DFT results

Compound, Space group, System, experiment, Functional, Result
A15 Nb₃Rh, -, "Ti on the Nb site, on 1 of 24 sublattice sites", -, r2SCAN+SOC, density of states N(E) averaged over approximately EF ± 0.4 eV 0.785 states/eV per atom
Co2FeSi, Fm-3m, -, "ordered moment = 2.6 μB (L2_1 full Heusler, for Fe, 300 K, XMCD at L2)", OFR2, density of states N(E) averaged over approximately EF ± 0.4 eV 0.875 states/eV per atom; spin polarisation in the vicinity of the Fermi level -63.66 %; maximum atom-resolved spin moment 2.867 μB